DFT results

Within DFT-PBE, NaLiSiH6 in F-43m, No. 216 (-0.5% uniaxial strain along [111]) (remark: without LO-TO splitting) is found to have a top optical phonon of 1901 cm-1.

Ti3NbN4 in Pm-3m, No. 221 was studied in SevenNet-l3i5 (machine-learned potential) (remark: without LO-TO splitting), where its top optical phonon equals 541 cm-1.

PtNiGa2 in P4/mmm, No. 123 was studied in DFT-PBE (remark: without LO-TO splitting), where its top optical phonon equals 194 cm-1.

SrAl2TiO6 in R32, No. 155 was studied in MACE-MPA-0 (machine-learned potential) (remark: without LO-TO splitting), where its top optical phonon equals 797 cm-1.

Within DFT-PBEsol, B4 MgSe (+5.4% shear strain between [0001] and [11-20]) (remark: without LO-TO splitting) is found to have a top optical phonon of 289 cm-1.

Within MACE-MPA-0 (machine-learned potential), Ru4PbSi3 in R3 (remark: without LO-TO splitting) is found to have a top optical phonon of 394 cm-1.

inverse perovskite Sc3AlC was studied in SevenNet-l3i5 (machine-learned potential) (remark: without LO-TO splitting), where its top optical phonon equals 397 cm-1.

A sheet of BiSb3SeTe5 was studied in DFT-PBEsol (remark: without LO-TO splitting), where its top optical phonon equals 177 cm-1.

Within rVV10, SnGeO2 in P4/nmm, No. 129 (remark: without LO-TO splitting) is found to have a top optical phonon of 506 cm-1.

B1 HfC was studied in DFT (LDA) (remark: without LO-TO splitting), where its top optical phonon equals 459 cm-1.

Al2NP in P3m1 (-1% biaxial strain in the (0001) plane) was studied in DFT-PBEsol (remark: without LO-TO splitting), where its top optical phonon equals 643 cm-1.

PbSb2O6-type SrSb2O6 in P-31m was studied in DFT-PBE (remark: without LO-TO splitting), where its top optical phonon equals 629 cm-1.

LaPrCF in R3m, No. 160 was studied in SevenNet-l3i5 (machine-learned potential) (remark: without LO-TO splitting), where its top optical phonon equals 372 cm-1.

rhombohedral Sb was studied in DFT-PBEsol (remark: without LO-TO splitting), where its top optical phonon equals 140 cm-1. Experimentally, it has a highest zone-centre phonon of 150 cm⁻¹ (at room temperature, by Raman spectroscopy, on crystalline antimony of 99.999% purity).

PbSrSn2O6 in P4/mmm, No. 123 was studied in SevenNet-0 (machine-learned potential) (remark: without LO-TO splitting), where its top optical phonon equals 696 cm-1.

Within PET-OMat-S (machine-learned potential), NiWF6 in R-3 (remark: without LO-TO splitting) is found to have a top optical phonon of 624 cm-1.